formula, symmetry, case, functional, remark, result, experiment
tetragonal GeO4Ti, "P-421m, #113", biaxially strained by +0.8% in the (001) plane, PET-OMAD-S (machine-learned potential), -, volume 10 Å³/atom, -
tetragonal NiSe, "P42/mmc, #131", uniaxial strain ε = -3% along [001], r2SCAN+SOC, "doubtful: the average over energy may be far from the value at the Fermi level itself, and can even change the other way", density of states within about 0.2 eV of the Fermi level 0.215 states/eV per atom, -
tetragonal KO6ScSn2, "P4/mmm, #123", -, MACE-MPA-0 (machine-learned potential), without LO-TO splitting, top optical phonon 789 cm-1, -
rhombohedral As2Ga7P5, "R3m, #160", biaxially strained by +1.5% in the (10-10) plane, DFT (PBE), -, volume 22 Å³/atom, -
tetragonal As3Cs5Sr2, "I4/mmm, #139", biaxially strained by -0.75% in the (100) plane, DFT (PBE), -, volume 43 Å³/atom, -
NiAs-type MoN, P63/mmc, -, DFT (PBEsol), -, lattice constant a 2.827 Å; lattice constant c 5.639 Å; density 9.356 g/cm³; mean distance to the nearest neighbour 2.157 Å; shortest distance from N to its first shell of neighbours 2.157 Å; longest distance from N to its first shell of neighbours 2.157 Å, MoN (hexagonal): density = 9.2 g/cm³ (298 K)
cubic perovskite CsF3Pb, -, biaxially strained by +0.75% in the (001) plane, DFT-LDA, -, volume 21 Å³/atom, unstrained CsF3Pb (Pm-3m): volume = 21.77 Å³/atom (diffraction)
SSnTe, -, free-standing 2D crystal, DFT (PBEsol), -, calculated band gap 0.0 eV, -